DFT results

When CrB-type BMo (under biaxial strain of +1.6% in the (001) plane, other dimensions fixed) is calculated with MACE-MPA-0 (machine-learned potential), the minimum optical phonon frequency ω_min at the Γ point (imaginary modes negative) is 144.0 cm^-1. When Al4BAs3Sb2 [R3m] is calculated with DFT-PBEsol, the minimum optical phonon frequency ω_min at the Γ point (imaginary modes negative) is 37.60 cm^-1. When La3LuNa4O4 [I4mm] is calculated with DFT-PBEsol, the minimum optical phonon frequency ω_min at the Γ point (imaginary modes negative) is 53.30 cm^-1. When InGeSbS [P3m1] is calculated with PET-OMAD-S+D3(BJ) (machine-learned potential), the minimum optical phonon frequency ω_min at the Γ point (imaginary modes negative) is 40.62 cm^-1. We ran r2SCAN+D3(BJ) on iron sulfide (FeS) [P4/nmm] (ε_[100] = +2%, uniaxial) and found that its minimum optical phonon frequency ω_min at the Γ point (imaginary modes negative) is 259.7 cm^-1. We ran PET-MAD-S 1.6 (machine-learned potential) on CaZnIn5 intermetallic [P4/mmm] and found that its minimum optical phonon frequency ω_min at the Γ point (imaginary modes negative) is 46.15 cm^-1. We ran MACE-MPA-0 (machine-learned potential) on cesium lutetium oxide (CsLuO2) [P63/mmc] and found that its minimum optical phonon frequency ω_min at the Γ point (imaginary modes negative) is 38.21 cm^-1. When Ga2NP [P4/mmm] (+2.4% (001) biaxial strain) is calculated with DFT-HSE06, the minimum optical phonon frequency ω_min at the Γ point (imaginary modes negative) is -288.6 cm^-1. We ran DFT-HSE06 on NbNi intermetallic [P4/mmm] (constrained to the VNi lattice) and found that its minimum optical phonon frequency ω_min at the Γ point (imaginary modes negative) is 239.5 cm^-1. When Cu2ZnSiSe2Te2 [Fmm2] (+2% uniaxial strain along [001], other dimensions held) is calculated with DFT-PBEsol (remark: doubtful: differences from other cells or methods may come from unequal k-meshes, smearings or other settings), the minimum optical phonon frequency ω_min at the Γ point (imaginary modes negative) is 55.98 cm^-1. We ran Tersoff (force field) on beryllium oxide (BeO) [Pm-3n] and found that its minimum optical phonon frequency ω_min at the Γ point (imaginary modes negative) is 256.7 cm^-1. When P2SiZr [Pm] is calculated with PET-OMAD-S (machine-learned potential), the minimum optical phonon frequency ω_min at the Γ point (imaginary modes negative) is 154.5 cm^-1. When AsB2P [P-4m2] is calculated with r2SCAN+D3(BJ)-ATM, the minimum optical phonon frequency ω_min at the Γ point (imaginary modes negative) is 260.6 cm^-1, the ε∞ (isotropic average) is 9.062 and the static refractive index n(0) averaged over directions is 3.010. We ran DFT-r2SCAN on FeAl intermetallic [Imma] (at 2 GPa) and found that its minimum optical phonon frequency ω_min at the Γ point (imaginary modes negative) is 130.5 cm^-1. When CdO2Se2Sr2Zn [Cm] is calculated with DFT-r2SCAN, the minimum optical phonon frequency ω_min at the Γ point (imaginary modes negative) is 44.29 cm^-1, the ε∞ (isotropic average) is 4.662 and the static refractive index n(0) averaged over directions is 2.159. When rock-salt OSr (ε_[111] = -2.4%, uniaxial) is calculated with DFT-PBEsol, the minimum optical phonon frequency ω_min at the Γ point (imaginary modes negative) is 210.0 cm^-1, the ε∞ (isotropic average) is 3.895, the static refractive index n(0) averaged over directions is 1.974 and the double refraction (ne − no) is -0.011. Measurements on unstrained OSr (Fm-3m) find an electronic permittivity of 3.46. Measurements on unstrained OSr (rock-salt, Fm-3m) find a refractive index of 1.88 (at 535 nm).